Calculated properties

1. Sc3GaO (space group P63/mmc, hexagonal): PBEsol (remark: doubtful) ab-plane electron-phonon resistivity at 300 K 175.7 uOhm cm, c-axis electron-phonon resistivity at 300 K 72.97 uOhm cm, EPC constant λ 0.586, electron mean free path at 300 K 2.200 nm
2. W3Nb (space group Cmcm, orthorhombic): PET-OMAD-S (machine-learned potential) formation energy from the elements 0.0 eV/atom
3. SrCu3O4 (space group Cmmm): WC near-Fermi-level density of states (DOS, window half-width ≈ 0.4 eV) 0.382 states/eV per atom, maximum local spin moment 0.000 Bohr magnetons
4. MgPdGa (space group I4mm, tetragonal): MACE-MPA-0 (machine-learned potential) shear modulus (VRH average) 27.17 GPa, Hill-averaged Young's modulus 72.73 GPa, elastic stiffness coefficient c11 93.56 GPa, elastic stiffness coefficient c12 79.55 GPa, elastic stiffness coefficient c13 64.03 GPa, elastic stiffness coefficient c33 81.90 GPa
5. Be3CdTe4 (space group P-43m, cubic), at the lattice parameters of Be3ZnTe4: PET-OMAD-S (machine-learned potential) (remark: without LO-TO splitting) ω_max(Γ) 501 1/cm
6. CuSc2AsS2 (space group I-4m2, tetragonal): LDA (remark: without LO-TO splitting) ω_max(Γ) 373 1/cm
7. AgCuAl2Te4 (space group I-4, tetragonal): PBEsol lowest q = 0 optical phonon frequency ν_opt (minus sign if imaginary) 43.09 1/cm, Tr(κL)/3 at 300 K 4.830 W/mK, κph(300 K) perpendicular to the c axis 4.997 W/mK, c-axis phonon thermal conductivity κph at T = 300 K 4.497 W/mK, Tr(κL)/3 at 300 K with zero isotopic mass variance 4.887 W/mK
8. CsKNa2Te2 (space group P4mm): PBEsol θD^el 149.2 K
9. NbPt2Cu (space group Pmmm, orthorhombic): HSE06 volume 15 Å^3/atom
10. PtRhSi (space group F-43m, cubic): PBEsol lowest q = 0 optical phonon frequency ν_opt (minus sign if imaginary) 212.6 1/cm, EPC constant λ 0.160, electron mean free path at 300 K 29.48 nm
11. HgInAlTe4 (space group I-4, tetragonal): r2SCAN density ρ 5.795 g/cc, mean nearest-neighbour distance 2.695 Å, cell parameter a 6.374 Å, c 12.03 Å, ⟨dNN⟩ (Hg site, 4-fold coordination) 2.852 Å
12. Ba2HoSbO6 (space group Fm-3m, cubic), (001) in-plane biaxial strain of -4.5%: PET-OMat-S (machine-learned potential) (remark: not the ground state) volume 14 Å^3/atom
13. BaB2HfO6 (space group R-3, rhombohedral): MACE-MPA-0+D3(BJ) (machine-learned potential) volume 13 Å^3/atom [expt.: BaB2HfO6 (R3c): volume = 13.00 Å³/atom (295 K, diffraction)]
14. Sc2S3 (space group C2/m, monoclinic): HSE06 lowest q = 0 optical phonon frequency ν_opt (minus sign if imaginary) 127.9 1/cm
15. CsAgS (space group P63/mmc, hexagonal): vdW-DF3-opt2 volume 29 Å^3/atom
16. HfFe5 (space group F-43m), at 2.5 GPa: HSE06 computed band-gap energy 0.0 eV
17. Al2ZrN2 (space group C2/m, monoclinic): LDA (VWN) near-Fermi-level density of states (DOS, window half-width ≈ 0.4 eV) 0.244 states/eV per atom
18. Ru2CuAl3 (space group Cmmm, orthorhombic): HSE06 volume 13 Å^3/atom
19. Cr3MnSn2 (space group P4mm, tetragonal): MACE-MPA-0 (machine-learned potential) lowest q = 0 optical phonon frequency ν_opt (minus sign if imaginary) 80.98 1/cm
20. CaMgPd2Zn (space group I-4m2): PBEsol volume 19 Å^3/atom
21. CsCl-type LaAg: PBEsol volume 26 Å^3/atom [expt.: volume = 26.58 Å³/atom (diffraction)]
22. CsAg3Br4 (space group Pm-3m, cubic): LDA bulk elastic modulus 38 GPa
23. BTe (space group R3m): SCAN+rVV10 volume 21 Å^3/atom
24. TlVBr6 (space group C2/m, monoclinic): r2SCAN+rVV10 computed minimum direct energy gap 0.575 eV